Calculated properties

MoN2Ru (P3m1, no. 156); DFT (r2SCAN); average volume per atom: 10.2 Å³/atom
half-Heusler FeSbTa; WC; average volume per atom: 17.2 Å³/atom
Al10NbW (P312, no. 149); vdW-DF-cx; average volume per atom: 15.7 Å³/atom
In2GaAlAs4 (Cm); DFT-PBE; average volume per atom: 26.5 Å³/atom
Cl6Cs2Ti (Fm-3m, no. 225); PET-OMat-S+D3(BJ) (machine-learned potential); average volume per atom: 30.0 Å³/atom [measured: volume = 29.64 Å³/atom (diffraction)]
Co2O7SnW (Cm, no. 8); PET-OMat-S (machine-learned potential); average volume per atom: 14.3 Å³/atom
wurtzite TeZn (P63mc, no. 186); DFT-PBE; average volume per atom: 29.5 Å³/atom [measured: volume = 27.59 Å³/atom (diffraction)]
rhombohedral AgBiSe2 (R-3m, no. 166), uniaxially strained by +1.2% along [11-20]; DFT-PBEsol; average volume per atom: 23.8 Å³/atom [measured: unstrained AgBiSe2 (R-3m): volume = 24.77 Å³/atom (diffraction)]
AlGaN3Y (P21, no. 4), uniaxially strained by +1.6% along [010]; DFT-PBE; average volume per atom: 13.2 Å³/atom
IrO9Sr3V2 (C2/c, no. 15); PBE+U; average volume per atom: 12.6 Å³/atom
Ca3GeS (Imma, no. 74); PET-OMat-S+D3(BJ) (machine-learned potential); average volume per atom: 27.6 Å³/atom
cubic O3SrTi, ε_biax = -3% in the (001) plane; LAK; average volume per atom: 11.8 Å³/atom [measured: unstrained O3SrTi (Pm-3m): volume = 11.85 Å³/atom (diffraction)]
cubic GaSb, ε_biax = -0.75% in the (110) plane; DFT-PBEsol; average volume per atom: 29.0 Å³/atom
Mg2O7Zn5 (R3m, no. 160), ε_biax = +0.5% in the (10-10) plane; DFT (r2SCAN); average volume per atom: 11.9 Å³/atom
Al2InO6Sc (P-3m1, no. 164); DFT-PBEsol; average volume per atom: 10.6 Å³/atom
rock-salt SnSe (Fm-3m); LAK; average volume per atom: 29.4 Å³/atom [measured: volume = 27.27 Å³/atom (diffraction)]